At the LAK level, ordered WS1.25Se0.75 in P1 (remark: doubtful: it includes the strain energy of another functional's geometry) shows an energy relative to the Cm ordering with 45% unlike pairs of -5.062 meV per atom.
According to MACE-MPA-0 (machine-learned potential), SrEuRu4Al6 in P6/mmm has an E_f of -0.41 eV per atom.
According to GGA-PBE, Li2NbBiO6 in R3 (+3.6% biaxial strain in the (0001) plane, other dimensions held) has a total energy per atom referenced to zero strain of 20.52 meV per atom and an average of the two in-plane principal stresses (tension taken as positive) of 7.388 GPa.
At the r²SCAN level, Co3Ni2Si10 in R-3m (-2% uniaxial strain along [1-100]) shows a volume per atom of 12.5 Å³/atom.
At the GGA-PBE level, BiScO3 in R3c (on the lattice of BiFeO3) shows an avg. NN distance rNN of 2.094 angstrom and a mean distance between the scandium site and the 6 closest atoms of 2.080 angstrom.
Measurements on GeS0.25Se0.75 (alloy, Pnma) find a band gap of 1.27 eV (nanostructure, diffuse reflectance). According to HSE03, ordered GeS0.25Se0.75 in Imma (remark: doubtful: the step to a band edge, which was taken from another method's bands, may not hold here) has a calculated E_gap of 0.00 eV.
According to GLLB-SC, CsBe2BO3F2 in R32 has a hole effective mass mh* harmonically averaged over directions of 2.116 m_0.
Experiment gives CsCl (Pm-3m) a highest zone-centre phonon of 101 cm⁻¹ (film, far-infrared transmission). At the AM05 level, CsCl in Pm-3m (-4.5% biaxial strain in the (110) plane) (remark: without LO-TO splitting) shows a highest optical phonon frequency at Γ of 128 cm⁻¹.
At the PET-OMat-S (machine-learned potential) level, Au7In3 in C2 shows an E_f of -0.13 eV per atom.
According to PBE+D3(BJ), WMo3SeTe7 in Pm (+1% uniaxial strain along [100]) has a distance from Se to its farthest first-shell neighbor of 2.686 angstrom and a mean transverse strain ε_trans of -0.334 %.
According to GGA-PBE, BSbO4 in P6_422 (remark: doubtful) has a hole effective mass mh* harmonically averaged over directions of 2.650 m_0.
According to r2SCAN+rVV10, HfZrV2S8 in P2/m (no spin) (remark: doubtful: it includes the strain energy of another functional's geometry) has an energy difference E − EFM (reference initialized as FM) of 240.0 meV per V atom.
At the GGA-PBE level, Na2TeO in P-6m2 (at 5 GPa) shows a DOS within ~0.2 eV of EF of 0.255 states/eV per atom.
At the r2SCAN+rVV10 level, B5Al3N8 in P3m1 shows a me* of 0.55 m_0.
According to r2SCAN+D3(BJ), a 2D slab of SnSiS2Se2 (+6% biaxial strain in its plane) (remark: doubtful) has an E_vac − E_CBM of 6.13 eV.
According to optB88-vdW, Al2SeS in R3m has a hole effective mass mh* harmonically averaged over directions of 0.504 m_0, a G_Hill of 17.92 GPa, a Young's modulus (Voigt–Reuss–Hill average) of 45.02 GPa, an elastic stiffness constant C11 of 96.98 GPa and an elastic stiffness constant C12 of 25.28 GPa.
When Hf0.5Ti0.5O2 (orthorhombic, Pbcn) is measured, the optical gap is 3.42 eV (film, as deposited, indirect allowed transition, XPS Hf:Ti 0.48:0.52, optical absorption). At the r²SCAN level, ordered Hf0.5Ti0.5O2 in R-3m shows a calculated E_gap of 1.92 eV.
At the DFT-LDA level, Li2InHg in Fm-3m (at 2 GPa) shows a volume per atom of 16.3 Å³/atom.
According to GGA-PBE, NbCrP in Pnma has an E_f of -0.73 eV per atom.
According to GGA-PBEsol, ordered PbS0.5Se0.5 in R-3m (+3% biaxial strain in the (11-20) plane) has a volume per atom of 28.6 Å³/atom.
At the GGA-PBEsol level, a sheet of WVS4 shows a unit-cell edge length a of 3.143 angstrom, a lattice constant b of 5.456 angstrom, an avg. NN distance rNN of 2.348 angstrom, a thickness between the outermost atoms of 3.043 angstrom, a d_min(W–first shell) of 2.376 angstrom and a distance from W to its farthest first-shell neighbor of 2.390 angstrom.
At the GGA-PBE level, Ge2Bi2Se2Te3 in Cm (remark: doubtful: the gap is so narrow that the bands may be inverted) shows a hole effective mass mh* harmonically averaged over directions of 0.147 m_0.
At the PET-OMAD-S (machine-learned potential) level, IrAgCdSn in P2_1 shows a volume per atom of 18.2 Å³/atom.
According to GFN1-xTB (tight binding), 4H-SiC in P63mc (+1.5% biaxial strain in the (0001) plane) has a total energy per atom referenced to zero strain of 7.590 meV per atom and an average of the two in-plane principal stresses (tension taken as positive) of 7.006 GPa.